Computed values

band alignment in G0W0 (on r2SCAN's bands) predicts that the (010) surface of Ba2SmInSe5 (space group Cmc21) (remark: 4f levels left out) has an ionisation energy by G0W0 of 6.99 eV, an electron affinity by G0W0 of 4.56 eV, a margin for making hydrogen at pH 7 by G0W0 of -0.54 eV, a margin for making oxygen at pH 7 by G0W0 of 1.73 eV and a limiting margin for splitting neutral water by G0W0 at the most stable face of -0.54 eV.
r2SCAN, against HSE06's band edges predicts that interstitial Se in MgZrO3 (space group R3c) has a defect's donor level, below the conduction-band bottom of 2.95 eV, a defect's acceptor level, above the valence-band top of 3.72 eV and a defect's deepest level, from the nearer band edge of 2.95 eV.
r²SCAN predicts that Sc2MgIr3 (space group Cmmm) has a bulk modulus of 172 GPa.
a search for hops corrected in HSE06 (with a learned potential, which alone relaxed some or all structures) predicts that triclinic Y5V2O12 (space group P-1) (remark: here with no correction for the supercell's size) has a migration barrier for O by vacancies in all three directions, by HSE06 of 1.72 eV.
r²SCAN predicts that trigonal SrPrCu2Ge2 (space group P-3m1) has a volume of 22.3 Å³ per atom.
r²SCAN gives high-temperature Ru2Ge3 a volume of 15.3 Å³ per atom. In the lab, Ru2Ge3 (P-4c2) shows a volume of 14.76 Å³/atom (diffraction).
r2SCANh predicts that Sr4Sn11MoO16 (space group P1) has a formation energy of -1.74 eV per atom.
r²SCAN gives a (112)-oriented orthorhombic Sc4Ni3Ir surface (space group Pmmm) (NSP calculation) a work function of 3.75 eV.
r²SCAN predicts that trigonal Na2Sn4O9 (space group P-3c1) has a shear modulus of 67 GPa and a Young's modulus of 172 GPa.
r²SCAN gives Mn5Fe5Ga2 (space group Cm) a volume of 12.9 Å³ per atom.
r2SCAN+rVV10 predicts that monoclinic Y5W2O12 (space group C2/m) has an elongation of the equilibrium shape of 1.13, a flatness of the equilibrium shape of 1.22, a share of the equilibrium shape on its main form of face of 47 %, a mean surface energy of the equilibrium shape of 1.451 J/m², a formation energy of a 5 nm particle of -3.264 eV per atom and a sphericity of the equilibrium shape of 0.90.
r²SCAN predicts that cubic GdPb3 (space group Pm-3m) has a shear modulus of 12 GPa and a Young's modulus of 33 GPa.
DD-r2SCANH with spin-orbit coupling predicts that monoclinic AgCuCdSiS4 (space group Pc) has a calculated band gap of 2.48 eV.
r²SCAN gives a (0001)-oriented trigonal LiGdCu2Sb2 surface (space group P-3m1) a surface energy of 0.36 J/m².
r²SCAN predicts that monoclinic Y3Zn7Ga4 (space group C2/m) has a density of 6.72 g/cm³, an energy above competing phases of 18 meV/atom, a cohesive energy of 2.92 eV/atom and a states at Fermi level of 0.25 per eV per atom.
r²SCAN gives a (11-20)-oriented hexagonal Co3Ga surface (space group P6_3/mmc) a surface energy of 1.71 J/m².
r²SCAN gives CaGa2P2 (space group P63/mmc) a volume of 20.9 Å³ per atom.
r²SCAN gives cubic ErCu4Au (space group F-43m) a volume of 14.4 Å³ per atom.
r²SCAN predicts that Th2Se3 (space group Pnma) has a density of 8.79 g/cm³, an energy above competing phases of -12 meV/atom, a cohesive energy of 5.85 eV/atom and a states at Fermi level of 0.47 per eV per atom.
r²SCAN gives perovskite SrVO3 a shear modulus of 114 GPa and a Young's modulus of 287 GPa. As measured, SrVO3 (Pm-3m) has a shear modulus of 90 GPa and a Young's modulus of 224 GPa.
r²SCAN predicts that tetragonal Pd3As (space group I-4) has a shear modulus of 24 GPa and a Young's modulus of 70 GPa.
r²SCAN gives orthorhombic Ti3Ta2MoB4 (space group Amm2) a density of 9.08 g/cm³, an energy above competing phases of 53 meV/atom, a cohesive energy of 6.72 eV/atom and a states at Fermi level of 0.53 per eV per atom.
r²SCAN gives the (10-12) surface of PuScB4 (space group P6/mmm) an adsorption energy of H by r2SCAN of -1.311 eV, an adsorption energy of CO by r2SCAN of -2.40 eV and an adsorption energy of H less that of CO by r2SCAN of 1.09 eV.
a hydrogen-like model (on r2SCAN's band mass) gives the point defect Ga_i in tetragonal CuHg2BSe4 (space group I-4) (remark: a hydrogen-like estimate) a defect's donor level by HSE06, below the conduction-band bottom of 0.00 eV.